DFT results

1. Co2Zn2Si in P-3m1, trigonal: r2SCAN V/N 12.7 Å³ per atom
2. SrAuP in P-6m2: HSE06 V/N 23.3 Å³ per atom
3. Cu2CaGeTe4 in I-42m: r²SCAN+D3(BJ)-ATM+SOC V/N 29.9 Å³ per atom
4. zinc silicate phase III: r2SCAN V/N 12.4 Å³ per atom [lab value: Zn2SiO4 (R-3): volume = 12.46 Å³/atom (diffraction)]
5. ordered Si0.5Ge0.5 in Amm2, orthorhombic: Tersoff (force field) V/N 21.3 Å³ per atom
6. PdNiCu4 in P4/mmm, tetragonal: PBEsol V/N 11.7 Å³ per atom
7. VIr2Rh in P4/mmm, tetragonal, -2% biaxial strain parallel to (110): LDA V/N 12.9 Å³ per atom
8. HfW in Fd-3m, cubic: HISS+SOC V/N 18.3 Å³ per atom